With VASP (PBEsol with hybrid band edges), we obtain for AlSb, doped with 10^19.73 cm⁻³ Zn, grown at 900 °C with anion share 0.8 and 10^−1 bar of hydrogen, annealed at 450 °C a log10 hole carrier concentration (cm-3) of 19.71, a common logarithm of the solubility per cubic centimeter of 20.18 and a supersaturation Δμ of -0.182 eV.

With r2SCAN, we obtain for monoclinic intermetallic La2Rh2Ga [C2/c] a calculated band gap E_g of 0.00 eV.

With HSE06+D3, we obtain for ThCdAsN [R-3m] a V/N of 19.9 Å³ per atom.

Calculations on cubic lithium zinc antimonide Li2ZnSb [F-43m] with r2SCAN yield a magnetic moment of 0.00 μB/atom.

With r2SCAN, we obtain for H at an interstitial site (H(i)) in tetragonal neodymium nickel germanide NdNiGe3 [I4mm] (remark: 4f moments left out) a binding energy of a single interstitial H atom of -0.92 eV, a partial atomic volume of a single added H atom of 5.0 Å^3 and a Δμ_tot of the cell upon incorporation of a single H atom of 0.00 μB.

Calculations on monoclinic BiHg2O4B [Cm] with r2SCAN+rVV10 yield a crystallographic density D_x of 8.93 g/cm³, an energy relative to competing phases of 81 meV per atom and a cohesive energy of 4.03 eV atom⁻¹.

Calculations on cubic scandium nickel hydride ScNi3H [Pm-3m] with r2SCAN+rVV10 yield a V/N of 10.1 Å³ per atom.

In the lab, BeTe (F-43m) shows a density of 5.09 g/cm³ (zincblende, calculated (X-ray) density) and a cohesive energy of 661 kJ/mol (heats of formation). Calculations on B3 beryllium telluride with r2SCAN yield a crystallographic density D_x of 5.01 g/cm³, an energy relative to competing phases of -465 meV per atom and a cohesive energy of 3.50 eV atom⁻¹.

With r2SCAN, we obtain for trigonal Hf2ScAs3Se6 [P-31m] a magnetic moment of 0.00 μB/atom.

With r2SCAN+rVV10, we obtain for a (101) slab of tetragonal ZrAsS [P4/nmm] a surface energy σ of 0.86 J/m^2.

With r2SCAN+rVV10, we obtain for a (001) slab of tetragonal ZrGeSb [I4/mmm] a surface energy σ of 1.23 J/m^2.

Calculations on orthorhombic zirconium aluminum germanide Zr4Al3Ge [Pmm2] with r2SCAN yield an E_form of -0.62 eV atom⁻¹.

Calculations on trigonal V2NaK2CsO6F2 [P-3m1] with derived from our DFT code (HSE06), and from the study of self-trapping (r2SCAN, with the carrier's self-interaction removed) yield a calculated band-gap energy reduced by the depth of the small hole polaron level of 3.77 eV.

With r2SCAN, we obtain for orthorhombic Ca2SiSe4 [Pnma] a V/N of 28.4 Å³ per atom.

With r2SCAN, we obtain for trigonal actinium gallium germanide AcGaGe [P-3m1] a V/N of 25.9 Å³ per atom.

Calculations on a (111) slab of CrB-type vanadium monoboride with r2SCAN yield a surface energy σ of 3.50 J/m^2.

With r2SCAN, we obtain for a (001) slab of tetragonal HfMoO10P2 [P4/n] a surface energy σ of 0.22 J/m^2.

With HSE06, we obtain for YGaGeO5 [C2/c] a calculated lowest direct bandgap of 5.03 eV.

Calculations on 4H-SiC, doped with 10^19.05 cm⁻³ Al, grown at 1600 °C with anion share 1 and 10^−4 bar of hydrogen, annealed at 1250 °C with VASP (PBEsol with hybrid band edges) (remark: hydrogen from H2 or its compound with the anion, whichever gives it the lower chemical potential) yield a log10 hole carrier concentration (cm-3) of 16.68, a log₁₀(compensating charge density/cm⁻³) of 15.57, a common logarithm of the solubility per cubic centimeter of 19.46 and a supersaturation Δμ of -0.260 eV.

With r2SCAN, we obtain for tetragonal intermetallic BaSc4Au3Sn [P4/nmm] a crystallographic density D_x of 7.74 g/cm³, an energy relative to competing phases of 10 meV per atom, a cohesive energy of 4.33 eV atom⁻¹ and a DOS at the Fermi level of 0.54 per eV per atom.

Experimentally, BiPO4 (P21/m) has a volume of 13.44 Å³/atom (diffraction). With r2SCAN, we obtain for orthorhombic BiPO4 (bismuth orthophosphate) [Pbcn] a V/N of 12.2 Å³ per atom.

Calculations on a (0001) slab of hexagonal lanthanum osmium chloride La2Os2Cl [P-6m2] (another termination) with r2SCAN yield a surface energy σ of 0.37 J/m^2.

Calculations on Heusler SnMnNi2 [Fm-3m] with r2SCAN yield a crystallographic density D_x of 8.86 g/cm³, an energy relative to competing phases of 10 meV per atom, a cohesive energy of 4.19 eV atom⁻¹ and a DOS at the Fermi level of 0.50 per eV per atom.

With r2SCAN, we obtain for tetragonal KLaF4 (potassium lanthanum tetrafluoride) [P4/mmm] a magnetic moment of 0.00 μB/atom.